Relaxed structures from a DFT study of interstitial Pt in As2Se3 (P21/c)

They can include metastable forms and reference structures, such as a clean host or a free molecule. Learned potentials proposed many of the starting structures, and made any amorphous part.

A periodic cell (As24PtSe36, charge -2), relaxed in r2SCAN+rVV10 with forces of up to 0.16 eV/Å left:
61
Lattice="0 9.9959 0 0.1042 0 12.0943 12.9675 0 0.0064" pbc="T T T"
As 12.547 7.023 0.111
As 3.799 6.759 0.184
Pt 7.741 4.306 1.005
Se 8.453 8.336 1.216
Se 0.173 9.051 1.221
Se 4.551 8.757 1.266
Se 6.265 2.105 1.438
Se 10.584 1.886 1.537
Se 1.962 2.128 1.464
Se 11.075 6.042 1.832
Se 2.172 6.009 1.866
Se 5.86 5.504 2.062
As 10.21 8.069 2.838
As 1.717 8.155 2.868
As 6.016 7.738 2.951
As 9.123 2.98 3.118
As 0.573 3.123 3.188
As 4.792 3.013 3.261
Se 4.26 0.826 4.233
Se 12.94 1.008 4.204
Se 8.583 0.817 4.261
Se 8.987 6.984 4.635
Se 0.263 7.179 4.57
Se 4.425 7.048 4.726
Se 10.684 3.864 4.833
Se 6.449 3.71 4.875
Se 2.179 3.86 4.853
As 7.031 1.624 5.928
As 2.734 1.766 5.898
As 11.441 1.871 5.923
As 5.945 8.209 6.221
As 10.335 8.324 6.202
As 1.652 8.394 6.212
Se 6.597 6.126 7.211
Se 11.115 6.292 7.2
Se 2.223 6.31 7.291
Se 12.9 3.141 7.42
Se 4.155 2.958 7.517
Se 8.414 2.788 7.587
Se 0.13 9.314 7.827
Se 8.762 8.986 7.932
Se 4.515 9.112 7.976
As 8.28 6.768 8.839
As 3.856 7.008 8.941
As 12.601 7.089 8.93
As 6.936 1.706 9.247
As 2.681 2.009 9.227
As 11.421 2.618 9.314
Se 6.361 3.901 10.08
Se 2.279 4.172 10.233
Se 11.46 4.791 10.245
Se 11.226 8.232 10.627
Se 6.96 7.406 10.719
Se 2.513 8.073 10.667
Se 4.179 1.121 10.935
Se 12.92 1.444 10.879
Se 8.249 0.908 11.066
As 9.441 2.936 11.833
As 4.871 3.224 11.863
As 0.655 3.449 11.941
As 8.824 6.238 12.089

A periodic cell (As24PtSe36, charge -4), relaxed in r2SCAN+rVV10 with forces of up to 0.17 eV/Å left:
61
Lattice="0 9.9959 0 0.1042 0 12.0943 12.9675 0 0.0064" pbc="T T T"
As 8.032 6.71 0.142
As 12.366 6.871 0.129
As 3.867 6.674 0.151
Se 8.675 8.817 1.149
Se 4.391 8.767 1.218
Se 0.147 8.852 1.216
Se 6.463 2.027 1.317
Se 1.838 1.998 1.399
Se 10.533 2.157 1.49
Se 2.299 5.844 1.809
Se 10.871 5.972 1.844
Se 6.535 5.805 1.869
As 6.041 8.043 2.846
As 10.246 8.094 2.829
As 1.759 7.996 2.959
As 4.903 2.828 3.078
As 0.604 3.051 3.199
As 9 3.177 3.156
Se 5.062 0.502 4.107
Se 8.634 0.969 4.18
Se 12.701 1.027 4.217
Se 0.32 6.861 4.538
Se 8.835 7.109 4.55
Se 4.615 7.118 4.634
Se 6.324 3.819 4.684
Se 2.377 3.31 4.802
Se 10.575 4.029 4.793
Pt 3.165 9.254 5.11
As 7.014 1.577 5.863
As 11.174 2.002 5.917
As 2.116 1.206 6.039
As 10.226 8.5 6.149
As 6.314 8.348 6.276
As 1.579 7.861 6.359
Se 2.83 5.854 7.083
Se 10.921 6.447 7.226
Se 6.802 6.067 7.293
Se 4.009 2.368 7.393
Se 8.495 3.049 7.414
Se 12.631 3.22 7.467
Se 8.513 9.229 7.691
Se 12.436 9.726 7.843
Se 4.719 8.944 8.028
As 12.458 7.548 8.775
As 4.185 6.725 8.855
As 8.261 6.847 8.958
As 7.153 2.072 9.137
As 11.284 2.08 9.183
As 2.714 1.744 9.299
Se 2.156 3.96 10.16
Se 6.542 4.17 10.179
Se 10.865 4.275 10.297
Se 2.61 7.763 10.514
Se 6.78 7.905 10.617
Se 11.01 8.098 10.695
Se 8.742 1.282 10.814
Se 4.392 1.137 10.927
Se 12.808 1.247 10.888
As 5.09 3.218 11.928
As 0.575 3.283 11.893
As 9.299 3.353 11.909

A periodic cell (As24PtSe36, charge -1, net moment 1 μB), relaxed in r2SCAN+rVV10 with forces of up to 0.24 eV/Å left:
61
Lattice="0 9.9959 0 0.1042 0 12.0943 12.9675 0 0.0064" pbc="T T T"
As 12.542 6.939 0.121
As 3.805 6.787 0.174
Pt 7.705 4.451 1.005
Se 8.529 8.448 1.225
Se 0.163 8.979 1.206
Se 4.522 8.801 1.255
Se 6.304 2.188 1.425
Se 1.919 2.153 1.461
Se 10.63 1.921 1.625
Se 2.19 5.992 1.852
Se 11.082 5.994 1.853
Se 5.841 5.579 2.09
As 10.269 8.046 2.844
As 6.002 7.83 2.943
As 1.716 8.123 2.863
As 9.16 3.02 3.195
As 0.536 3.133 3.217
As 4.798 3.038 3.255
Se 4.273 0.847 4.199
Se 12.925 0.993 4.197
Se 8.601 0.848 4.263
Se 8.995 6.974 4.616
Se 0.289 7.131 4.585
Se 4.441 7.095 4.712
Se 6.441 3.734 4.872
Se 2.156 3.845 4.877
Se 10.704 3.874 4.899
As 7.036 1.65 5.923
As 2.747 1.746 5.89
As 11.411 1.82 5.912
As 5.956 8.247 6.221
As 1.694 8.339 6.203
As 10.355 8.285 6.185
Se 6.59 6.162 7.209
Se 11.09 6.249 7.248
Se 2.295 6.284 7.291
Se 4.146 2.943 7.523
Se 8.423 2.885 7.53
Se 12.865 3.035 7.48
Se 8.781 9.013 7.886
Se 0.16 9.197 7.878
Se 4.527 9.133 7.985
As 8.261 6.83 8.83
As 12.598 7.065 8.94
As 3.891 7.027 8.962
As 7.042 1.804 9.237
As 2.692 1.97 9.234
As 11.387 2.186 9.219
Se 6.393 3.967 10.079
Se 10.88 4.357 10.107
Se 2.177 4.134 10.206
Se 11.217 8.151 10.632
Se 6.962 7.568 10.707
Se 2.512 8.089 10.661
Se 4.219 1.156 10.944
Se 12.902 1.323 10.919
Se 8.562 1.085 10.958
As 4.897 3.268 11.846
As 0.619 3.366 11.933
As 9.478 3.112 11.971
As 8.739 6.378 12.061

A periodic cell (As24PtSe36, charge +1, net moment 1 μB), relaxed in r2SCAN+rVV10 with forces of up to 0.17 eV/Å left:
61
Lattice="0 9.9959 0 0.1042 0 12.0943 12.9675 0 0.0064" pbc="T T T"
As 8.818 3.374 0.239
As 3.816 6.68 0.16
As 8.059 6.832 0.171
As 12.735 6.757 0.204
Se 8.822 8.876 1.146
Se 4.484 8.752 1.157
Se 0.227 8.862 1.188
Se 6.157 1.881 1.526
Se 1.875 2.018 1.471
Se 10.46 2.148 1.589
Se 10.987 5.876 1.779
Se 2.272 5.919 1.905
Se 6.66 5.863 1.897
As 10.366 8.046 2.799
As 6.024 7.999 2.865
As 1.782 8.078 2.898
As 4.761 2.937 3.218
As 0.481 3.03 3.204
As 9.103 3.061 3.374
Se 4.189 0.833 4.231
Se 12.863 0.894 4.156
Se 8.522 0.911 4.299
Se 8.996 7.053 4.547
Se 4.616 6.977 4.566
Se 0.314 7.079 4.575
Se 2.077 3.768 4.866
Se 6.273 3.77 4.913
Se 10.742 3.793 4.974
As 2.683 1.708 5.938
As 11.416 1.713 5.936
As 6.973 1.74 5.985
As 10.37 8.332 6.15
As 6.016 8.202 6.182
As 1.72 8.261 6.221
Se 2.354 6.156 7.197
Se 6.736 6.152 7.189
Se 11.011 6.261 7.169
Se 12.904 2.85 7.478
Se 8.392 3.001 7.537
Se 4.101 2.9 7.556
Se 4.538 9.004 7.943
Se 0.206 9.111 7.936
Se 8.81 9.109 7.869
As 12.657 6.914 8.815
As 3.926 6.862 8.891
As 8.289 6.961 8.85
As 11.348 1.983 9.212
As 2.697 1.893 9.275
As 7.124 1.967 9.332
Se 11.197 4.35 9.75
Se 2.165 4.03 10.257
Se 6.416 4.039 10.32
Se 2.53 7.891 10.626
Se 6.845 7.975 10.568
Se 11.22 7.757 10.684
Se 4.271 1.097 10.932
Se 8.91 1.442 10.901
Se 12.814 1.212 10.967
Pt 10.022 5.368 11.536
As 4.89 3.132 12.01
As 0.609 3.248 11.961

A periodic cell (As24PtSe36), relaxed in r2SCAN+rVV10 with forces of up to 0.20 eV/Å left:
61
Lattice="0 9.9959 0 0.1042 0 12.0943 12.9675 0 0.0064" pbc="T T T"
As 8.04 6.69 0.036
As 3.849 6.712 0.123
As 12.807 6.738 0.204
As 8.971 3.332 0.285
Se 8.77 8.765 1.043
Se 4.519 8.777 1.122
Se 0.281 8.88 1.144
Se 1.829 2.087 1.439
Se 6.131 1.916 1.512
Se 10.485 2.013 1.666
Se 11.084 5.873 1.824
Se 6.614 5.824 1.859
Se 2.324 5.944 1.893
As 10.342 8.075 2.71
As 6.061 7.967 2.813
As 1.811 8.105 2.878
As 4.721 2.959 3.201
As 0.444 3.065 3.193
As 9.083 2.993 3.38
Se 12.874 0.914 4.14
Se 4.122 0.857 4.202
Se 8.456 0.863 4.311
Se 4.61 6.991 4.527
Se 0.32 7.11 4.544
Se 9.009 7.094 4.493
Se 2.053 3.813 4.841
Se 6.235 3.755 4.908
Se 10.693 3.788 4.98
As 2.621 1.743 5.917
As 11.437 1.726 5.936
As 6.89 1.71 5.98
As 6.002 8.23 6.127
As 10.359 8.41 6.084
As 1.722 8.271 6.225
Se 6.734 6.193 7.146
Se 10.946 6.327 7.102
Se 2.401 6.165 7.163
Se 4.06 2.906 7.548
Se 12.894 2.897 7.46
Se 8.332 2.972 7.506
Se 8.787 9.198 7.798
Se 4.511 9.049 7.876
Se 0.21 9.036 7.967
As 12.595 6.802 8.793
As 8.246 7.078 8.816
As 3.965 6.903 8.852
As 11.297 1.992 9.152
As 2.641 1.923 9.269
As 7.137 1.959 9.362
Se 10.729 4.319 9.488
Se 2.098 4.076 10.216
Se 6.438 4.051 10.322
Se 6.79 8.072 10.502
Se 2.542 7.905 10.586
Se 11.25 7.678 10.695
Se 4.216 1.145 10.929
Se 8.931 1.409 10.899
Se 12.726 1.303 10.962
Pt 10.27 5.246 11.658
As 0.549 3.327 11.936
As 4.887 3.178 11.994

A periodic cell (As24PtSe36, charge -3, net moment 1 μB), relaxed in r2SCAN+rVV10 with forces of up to 0.18 eV/Å left:
61
Lattice="0 9.9959 0 0.1042 0 12.0943 12.9675 0 0.0064" pbc="T T T"
As 3.86 6.643 0.149
As 12.37 6.856 0.121
As 8.089 6.718 0.158
Se 4.41 8.745 1.184
Se 0.154 8.848 1.193
Se 8.684 8.831 1.155
Se 6.436 2.051 1.316
Se 1.833 1.995 1.4
Se 10.547 2.154 1.477
Se 2.308 5.84 1.829
Se 6.561 5.831 1.862
Se 10.877 5.989 1.851
As 6.067 8.061 2.813
As 10.267 8.112 2.84
As 1.74 8.001 2.936
As 4.848 2.799 3.08
As 0.603 3.063 3.193
As 9.062 3.162 3.151
Se 5.011 0.521 4.038
Se 8.631 0.986 4.179
Se 12.712 1.035 4.216
Se 0.306 6.879 4.525
Se 4.621 7.137 4.624
Se 8.87 7.12 4.56
Se 6.289 3.779 4.741
Se 2.372 3.332 4.802
Se 10.608 4.031 4.801
Pt 3.134 9.285 5.073
As 7.007 1.672 5.852
As 11.208 2.003 5.921
As 2.11 1.228 6.038
As 10.277 8.479 6.173
As 1.565 7.887 6.341
As 6.21 8.269 6.282
Se 2.79 5.862 7.077
Se 6.811 6.083 7.219
Se 10.986 6.435 7.225
Se 3.992 2.382 7.413
Se 8.453 3.05 7.432
Se 12.649 3.214 7.483
Se 8.624 9.158 7.825
Se 12.474 9.736 7.859
Se 4.667 8.902 8.048
As 12.502 7.558 8.791
As 4.106 6.698 8.88
As 8.29 6.904 8.92
As 7.12 2.022 9.159
As 11.295 2.062 9.186
As 2.693 1.737 9.307
Se 2.16 3.965 10.153
Se 6.507 4.133 10.151
Se 10.852 4.271 10.286
Se 2.58 7.75 10.541
Se 6.812 7.901 10.613
Se 11.018 8.095 10.687
Se 8.732 1.276 10.825
Se 4.385 1.135 10.931
Se 12.804 1.244 10.902
As 5.053 3.227 11.91
As 0.586 3.285 11.887
As 9.295 3.357 11.9

A periodic cell (As24PtSe36, charge +1, net moment 1 μB), relaxed in r2SCAN+rVV10 with forces of up to 0.21 eV/Å left:
61
Lattice="0 9.9959 0 0.1042 0 12.0943 12.9675 0 0.0064" pbc="T T T"
As 12.539 6.891 0.129
As 3.816 6.769 0.181
Pt 7.45 4.55 0.635
Se 8.502 8.501 1.235
Se 4.555 8.805 1.19
Se 0.159 8.934 1.203
Se 6.204 2.172 1.433
Se 1.909 2.118 1.488
Se 10.596 2.008 1.565
Se 11.035 5.961 1.828
Se 2.227 5.976 1.861
Se 6.02 5.603 2.229
As 10.287 8.024 2.814
As 6.032 7.937 2.904
As 1.731 8.114 2.856
As 0.54 3.155 3.235
As 4.756 3.028 3.295
As 9.127 3.05 3.251
Se 4.259 0.851 4.22
Se 8.593 0.905 4.243
Se 12.88 1.015 4.185
Se 9.015 6.995 4.606
Se 0.328 7.111 4.579
Se 4.489 7.108 4.655
Se 6.408 3.745 4.909
Se 2.14 3.843 4.912
Se 10.659 3.865 4.931
As 2.736 1.739 5.909
As 11.388 1.811 5.931
As 7.041 1.682 5.962
As 5.996 8.246 6.191
As 1.752 8.298 6.191
As 10.424 8.259 6.165
Se 6.649 6.166 7.171
Se 11.152 6.232 7.228
Se 2.348 6.241 7.269
Se 4.146 2.925 7.546
Se 12.791 3.031 7.548
Se 8.422 2.942 7.575
Se 8.853 9.054 7.845
Se 0.251 9.182 7.901
Se 4.557 9.09 7.965
As 8.301 6.894 8.765
As 3.946 6.971 8.934
As 12.653 7.078 8.927
As 2.665 1.935 9.217
As 11.393 1.995 9.246
As 7.06 1.928 9.315
Se 2.182 4.092 10.216
Se 10.744 4.122 10.232
Se 6.448 4.083 10.358
Se 6.973 7.765 10.587
Se 11.244 8.125 10.615
Se 2.554 8.004 10.65
Se 4.209 1.113 10.915
Se 8.608 1.092 10.971
Se 12.939 1.256 10.955
As 4.703 3.197 11.924
As 0.631 3.331 11.949
As 8.649 6.554 11.93
As 9.382 3.116 11.959

A periodic cell (As48PtSe72, charge +2), relaxed in r2SCAN+rVV10:
121
Lattice="0.1042 9.9959 12.0943 -0.1042 9.9959 -12.0943 -12.9675 9.9959 -0.0064" pbc="T T T"
Se -2.555 12.046 -10.624
Se -6.413 15.898 -10.236
As -11.311 18.007 -9.26
As -3.996 13.033 -8.918
Se -4.576 10.908 -7.929
Se -0.248 10.926 -7.939
Se -8.425 17.042 -7.554
Se -12.691 17.021 -7.496
Se -6.76 13.789 -7.241
Se -2.436 13.821 -7.247
As -6.084 11.737 -6.201
As -1.767 11.758 -6.229
As -10.428 21.715 -6.244
As -7.026 18.282 -5.983
As -2.662 8.238 -5.895
As -11.268 18.254 -5.928
Se -1.982 6.188 -4.855
Se -10.537 16.215 -4.855
Se -2.037 16.173 -4.892
Se -6.592 16.223 -4.791
Se -9.029 12.955 -4.612
Se -4.713 13.005 -4.612
Se -0.397 12.993 -4.601
Se -9.051 22.921 -4.589
Se -4.174 9.066 -4.171
Se -4.262 19.044 -4.205
Se -12.78 19.084 -4.208
Se -8.505 19.207 -4.246
As -8.888 17.042 -3.297
As -4.756 6.942 -3.182
As -0.412 6.978 -3.201
As -4.844 16.942 -3.194
As -0.481 16.943 -3.196
As -10.586 21.984 -2.971
As -6.111 11.987 -2.881
As -1.897 12.025 -2.928
As -6.02 21.848 -2.854
As -10.411 11.967 -2.849
Se -2.342 4.077 -1.867
Se -10.986 14.097 -1.869
Se -6.666 14.101 -1.857
Se -2.409 14.134 -1.872
Se -11.054 24.086 -1.913
Se -6.194 7.93 -1.475
Se -1.808 8.01 -1.472
Se -1.892 17.948 -1.47
Se -6.17 17.962 -1.433
Se -10.542 17.913 -1.313
Se -8.989 21.037 -1.275
Se -8.825 11.193 -1.188
Se -4.535 11.2 -1.205
Se -0.324 11.219 -1.237
Se -0.176 1.198 -1.133
Se -4.475 21.163 -1.145
As -3.905 13.255 -0.153
As -12.615 23.29 -0.23
As -3.844 3.255 -0.139
As -8.182 13.239 -0.133
As -12.491 13.269 -0.138
As -8.282 23.124 -0.106
Pt -10.816 19.989 0.005
As -4.802 6.726 0.134
As -0.367 6.853 0.107
As -0.475 16.735 0.131
As -9.129 26.703 0.126
As -9.02 16.685 0.22
As -4.753 16.71 0.158
Se -8.47 8.784 1.128
Se -4.174 8.809 1.143
Se -8.333 18.753 1.242
Se -4.121 18.767 1.206
Se -12.798 28.778 1.178
Se -12.642 18.934 1.277
Se -11.089 22.07 1.315
Se -2.489 12.01 1.44
Se -6.771 12.023 1.47
Se -11.093 12.051 1.465
Se -6.836 21.965 1.467
Se -1.815 6.057 1.871
Se -6.245 15.833 1.879
Se -10.576 15.887 1.91
Se -1.985 15.872 1.858
Se -10.635 25.873 1.854
As -6.902 8.043 2.805
As -2.635 8.118 2.854
As -6.759 17.943 2.928
As -2.542 17.986 2.88
As -11.044 17.987 2.972
As -8.182 13.028 3.198
As -3.822 13.031 3.199
As -12.516 13.051 3.176
As -8.227 22.998 3.199
As -12.722 22.918 3.28
Se -0.15 10.763 4.244
Se -8.774 10.897 4.158
Se -4.407 10.923 4.202
Se -8.828 20.887 4.197
Se -3.988 7.031 4.556
Se -12.576 17.046 4.589
Se -8.259 16.98 4.603
Se -3.932 16.967 4.613
Se -2.089 13.748 4.803
Se -11.078 23.753 4.84
Se -10.948 13.8 4.862
Se -6.629 13.796 4.896
As -5.959 11.737 5.902
As -10.344 21.715 5.914
As -1.633 11.688 5.978
As -2.602 8.234 6.191
As -6.882 18.215 6.223
As -11.201 18.254 6.242
Se -10.568 16.172 7.225
Se -6.214 16.153 7.242
Se -4.569 12.939 7.536
Se -0.229 12.927 7.544
Se -8.401 19.049 7.933
Se -12.756 19.073 7.929
As -9 16.926 8.909
As -1.642 11.932 9.283
Se -6.735 13.916 10.22
Se -10.422 17.93 10.621

A periodic cell (As48PtSe72), relaxed in r2SCAN+rVV10:
121
Lattice="0.1042 9.9959 12.0943 -0.1042 9.9959 -12.0943 -12.9675 9.9959 -0.0064" pbc="T T T"
Se -12.88 18.86 -10.889
Se -2.506 11.953 -10.619
Se -6.486 15.856 -10.248
As -11.335 18.035 -9.219
As -3.94 12.956 -8.912
Se -4.5 10.825 -7.928
Se -0.171 10.91 -7.897
Se -12.768 17.02 -7.516
Se -8.485 16.966 -7.516
Se -6.678 13.732 -7.239
Se -2.404 13.766 -7.219
As -6.044 11.662 -6.227
As -1.704 11.726 -6.184
As -10.319 21.7 -6.182
As -2.715 8.183 -5.908
As -11.388 18.237 -5.897
As -7.076 18.191 -5.914
Se -6.463 16.118 -4.905
Se -1.999 16.18 -4.882
Se -2.047 6.151 -4.844
Se -10.745 16.191 -4.842
Se -8.968 12.913 -4.594
Se -4.67 12.873 -4.596
Se -0.329 12.974 -4.571
Se -8.934 22.938 -4.576
Se -4.247 9.038 -4.207
Se -4.291 18.995 -4.19
Se -12.925 19.09 -4.196
Se -8.557 19.073 -4.184
As -4.825 16.823 -3.269
As -4.853 6.92 -3.217
As -0.507 6.979 -3.166
As -9.174 16.976 -3.164
As -0.46 17.004 -3.2
As -6.092 11.837 -2.903
As -10.427 11.928 -2.889
As -10.356 21.936 -2.854
As -1.732 11.967 -2.848
As -6.033 21.883 -2.832
Se -6.757 13.972 -2.036
Se -2.338 4.034 -1.851
Se -10.968 14.068 -1.892
Se -2.356 14.106 -1.863
Se -10.931 24.068 -1.866
Se -6.237 7.941 -1.473
Se -1.958 7.976 -1.471
Se -10.57 18.014 -1.46
Se -1.836 18.038 -1.47
Se -6.145 17.629 -1.42
Se -0.137 1.188 -1.168
Se -8.889 11.129 -1.187
Se -4.522 11.105 -1.184
Se -0.159 11.206 -1.178
Se -8.812 21.155 -1.163
Se -4.479 21.091 -1.144
As -8.253 13.24 -0.257
As -3.821 3.161 -0.118
As -3.735 13.097 -0.137
As -12.473 13.253 -0.146
As -4.422 16.423 -0.082
As -8.13 23.208 -0.135
As -12.449 23.251 -0.141
As -4.851 6.713 0.138
As -0.546 6.765 0.133
As -0.424 16.823 0.125
As -9.157 26.758 0.142
As -9.186 16.711 0.153
Pt -5.374 14.49 0.947
Se -8.487 8.806 1.207
Se -4.221 8.76 1.2
Se -4.418 18.444 1.229
Se -8.477 18.746 1.197
Se -12.913 18.82 1.177
Se -6.735 12.163 1.403
Se -2.397 11.947 1.516
Se -11.057 12.056 1.472
Se -11.078 22.02 1.468
Se -6.755 21.966 1.467
Se -10.796 15.914 1.834
Se -1.897 15.904 1.849
Se -2.042 5.872 1.852
Se -10.668 25.911 1.864
Se -7.14 15.576 2.132
As -11.301 18.048 2.818
As -2.676 17.971 2.832
As -6.94 7.97 2.876
As -2.634 7.981 2.861
As -6.981 17.856 2.904
As -12.452 13.044 3.218
As -3.857 13.017 3.202
As -12.484 23.036 3.196
As -8.159 22.993 3.183
As -8.196 13.016 3.269
Se -8.691 10.823 4.209
Se -4.413 10.86 4.202
Se -0.115 10.91 4.172
Se -8.76 20.869 4.161
Se -4.026 6.959 4.589
Se -3.994 16.931 4.599
Se -12.674 17.04 4.576
Se -8.527 17.112 4.697
Se -6.523 13.739 4.854
Se -10.848 13.779 4.883
Se -2.283 13.808 4.883
Se -10.911 23.786 4.874
As -5.93 11.671 5.931
As -1.629 11.742 5.903
As -10.27 21.712 5.883
As -2.65 8.219 6.184
As -11.272 18.268 6.17
As -7.025 18.257 6.211
Se -10.667 16.209 7.246
Se -6.35 16.182 7.221
Se -4.532 12.906 7.531
Se -0.231 12.95 7.521
Se -12.794 19.126 7.883
Se -8.486 19.084 7.975
As -9.079 16.947 8.919
As -1.622 11.918 9.249
Se -6.497 14.02 10.241
Se -10.461 17.984 10.648

A periodic cell (As48PtSe72, charge -2), relaxed in r2SCAN+rVV10:
121
Lattice="0.1042 9.9959 12.0943 -0.1042 9.9959 -12.0943 -12.9675 9.9959 -0.0064" pbc="T T T"
Se -12.842 18.914 -10.847
Se -2.497 11.929 -10.584
Se -6.472 15.817 -10.228
As -11.308 18.057 -9.192
As -3.934 12.921 -8.867
Se -4.521 10.799 -7.883
Se -0.142 10.927 -7.892
Se -8.448 16.948 -7.495
Se -12.762 17.054 -7.499
Se -6.684 13.718 -7.216
Se -2.408 13.733 -7.182
As -6.067 11.651 -6.183
As -10.294 21.697 -6.173
As -1.632 11.714 -6.13
As -2.743 8.195 -5.888
As -7.013 18.166 -5.901
As -11.375 18.26 -5.873
Se -2.02 6.155 -4.856
Se -6.394 16.095 -4.887
Se -2.031 16.238 -4.902
Se -10.731 16.206 -4.833
Se -0.187 13.017 -4.676
Se -9.012 12.949 -4.58
Se -8.908 22.928 -4.559
Se -4.691 12.804 -4.542
Se -4.255 9.003 -4.161
Se -4.281 19.003 -4.187
Se -12.918 19.11 -4.183
Se -8.509 19.054 -4.184
As -4.868 6.861 -3.22
As -0.512 6.997 -3.162
As -4.759 16.82 -3.233
As -0.473 16.945 -3.196
As -9.143 16.972 -3.154
As -6.187 11.777 -2.865
As -10.482 11.973 -2.88
As -1.69 12.557 -2.787
As -10.328 21.939 -2.822
As -6.008 21.86 -2.812
Se -6.797 13.957 -2.029
Se -11.004 14.111 -1.868
Se -1.665 14.759 -1.915
Se -2.357 4.032 -1.812
Se -10.809 24.082 -1.836
Se -6.282 7.811 -1.473
Se -1.974 7.987 -1.474
Se -10.529 18.01 -1.452
Se -1.775 18.112 -1.453
Se -6.1 17.535 -1.378
Se -0.132 1.2 -1.155
Se -8.961 11.142 -1.172
Se -0.21 11.368 -1.229
Se -4.826 10.992 -1.088
Se -8.779 21.106 -1.147
Se -4.45 21.058 -1.126
As -3.637 12.999 -0.268
As -8.255 13.24 -0.239
As -3.825 3.128 -0.079
As -12.494 13.273 -0.124
As -8.125 23.159 -0.107
As -12.418 23.326 -0.133
As -4.298 16.289 -0.042
As -4.846 6.663 0.144
As -0.543 6.785 0.121
As -0.386 16.88 0.133
As -9.154 16.688 0.174
As -9.154 26.735 0.153
Pt -5.259 14.354 0.989
Se -12.897 18.853 1.134
Se -4.242 8.736 1.183
Se -8.454 8.784 1.206
Se -4.444 18.364 1.228
Se -8.444 18.713 1.227
Se -6.738 12.128 1.402
Se -2.442 11.879 1.53
Se -11.054 12.085 1.476
Se -6.748 21.92 1.505
Se -11.076 21.997 1.473
Se -10.803 15.928 1.837
Se -1.89 15.942 1.837
Se -2.02 5.894 1.857
Se -10.657 25.924 1.896
Se -7.107 15.518 2.083
As -2.702 17.993 2.839
As -11.312 18.068 2.807
As -6.911 7.941 2.887
As -2.64 8 2.856
As -6.957 17.77 2.923
As -3.881 12.976 3.121
As -12.424 13.069 3.241
As -12.495 23.021 3.171
As -8.159 22.959 3.205
As -8.185 13.022 3.261
Se -8.674 10.819 4.22
Se -0.102 10.925 4.212
Se -8.793 20.861 4.208
Se -4.445 10.831 4.26
Se -3.995 6.971 4.593
Se -4.001 16.939 4.616
Se -12.704 17.076 4.552
Se -8.544 17.086 4.711
Se -2.297 13.829 4.83
Se -6.53 13.737 4.862
Se -10.797 13.784 4.884
Se -10.93 23.808 4.857
As -5.955 11.66 5.947
As -1.647 11.793 5.9
As -10.321 21.745 5.902
As -2.606 8.297 6.17
As -7.048 18.243 6.216
As -11.345 18.345 6.177
Se -10.751 16.243 7.234
Se -6.359 16.159 7.205
Se -4.54 12.907 7.547
Se -0.257 13.026 7.53
Se -12.876 19.225 7.79
Se -8.498 19.061 7.99
As -9.136 16.915 8.891
As -1.607 11.943 9.25
Se -6.482 13.987 10.278
Se -10.466 17.958 10.66

A periodic cell (As48PtSe72, charge -4), relaxed in r2SCAN+rVV10:
121
Lattice="0.1042 9.9959 12.0943 -0.1042 9.9959 -12.0943 -12.9675 9.9959 -0.0064" pbc="T T T"
Se -2.496 12.119 -10.588
Se -6.433 15.872 -10.192
As -11.378 17.95 -9.281
As -3.95 13.139 -8.87
Se -4.353 10.942 -7.865
Se -0.26 10.937 -7.871
Se -12.82 16.958 -7.561
Se -8.505 16.992 -7.529
Se -6.688 13.773 -7.352
Se -2.357 13.912 -7.209
As -6.04 11.576 -6.237
As -1.783 11.833 -6.161
As -10.367 21.696 -6.187
As -2.846 8.396 -5.951
As -11.412 18.169 -5.965
As -7.099 18.193 -5.935
Se -2.214 6.289 -4.873
Se -10.772 16.108 -4.922
Se -6.422 16.123 -4.924
Se -1.98 16.385 -4.818
Se -9.047 12.6 -4.666
Se -0.314 13.03 -4.573
Se -4.653 13.081 -4.588
Se -8.912 22.814 -4.569
Se -4.453 9.219 -4.391
Se -8.617 19.01 -4.214
Se -12.896 19.065 -4.249
Se -4.371 19.091 -4.212
As -0.495 17.57 -3.263
As -0.605 6.977 -3.22
As -9.215 16.889 -3.23
As -4.877 16.942 -3.245
As -4.732 6.77 -3.092
As -6.012 12.02 -2.923
As -1.768 12.047 -2.881
As -10.403 11.878 -2.821
As -10.366 21.903 -2.832
As -5.949 21.93 -2.828
Se -10.958 24.052 -1.888
Se -10.903 14.056 -1.849
Se -6.661 14.088 -1.845
Se -2.305 14.153 -1.836
Se -2.15 4.234 -1.732
Se -1.902 8.058 -1.463
Se -10.572 17.937 -1.505
Se -6.285 17.954 -1.514
Se -6.191 7.913 -1.432
Se -2.028 18.037 -1.392
Se -0.143 1.252 -1.152
Se -4.462 11.21 -1.213
Se -0.236 11.192 -1.195
Se -8.795 21.16 -1.172
Se -4.308 21.267 -1.195
Se -8.795 11.141 -1.148
As -3.84 13.261 -0.157
As -12.471 23.224 -0.166
As -8.038 23.228 -0.167
As -3.722 3.38 -0.136
As -8.166 13.212 -0.136
As -12.484 13.312 -0.125
As -0.464 6.848 0.148
As -9.125 16.73 0.109
As -4.92 16.706 0.112
As -0.588 16.752 0.081
As -9.09 26.711 0.108
As -4.814 6.752 0.169
Se -4.265 18.792 1.123
Se -12.814 28.767 1.142
Se -8.521 8.77 1.197
Se -4.161 8.821 1.21
Se -8.554 18.809 1.181
Se -12.767 18.867 1.225
Se -6.525 22.087 1.312
Se -11.089 21.984 1.418
Se -11.103 12 1.485
Se -6.749 11.983 1.468
Se -2.433 12.076 1.469
Se -6.443 15.85 1.794
Se -10.635 15.87 1.782
Se -2.081 15.929 1.832
Se -10.677 25.843 1.795
Se -1.977 5.95 1.851
As -6.914 18.074 2.815
As -2.696 18.061 2.799
As -6.954 7.988 2.866
As -2.579 8.049 2.872
As -11.146 18.016 2.936
As -8.047 22.851 3.119
As -12.476 13.032 3.211
As -8.166 12.991 3.182
As -3.879 13.077 3.163
As -12.358 23.028 3.216
Se -4.436 10.938 4.143
Se -7.847 20.547 4.051
Se -8.749 10.866 4.179
Se -0.191 10.969 4.21
Se -12.58 16.936 4.544
Se -4.1 17.085 4.542
Se -3.997 7.037 4.581
Se -8.29 17.166 4.632
Se -2.351 13.922 4.825
Se -10.609 23.385 4.818
Se -10.872 13.778 4.882
Se -6.632 13.8 4.876
Pt -9.699 19.362 5.127
As -5.931 11.729 5.898
As -1.699 11.88 5.918
As -10.716 21.303 6.097
As -2.652 8.352 6.183
As -11.34 18.007 6.347
As -6.539 18.394 6.295
Se -10.119 16.021 7.129
Se -6.109 16.071 7.361
Se -4.489 12.89 7.477
Se -0.331 13.136 7.498
Se -0.398 9.775 7.957
Se -8.112 19.049 8.039
As -8.697 16.841 8.862
As -1.608 11.955 9.25
Se -6.488 14.088 10.152
Se -10.295 17.869 10.523
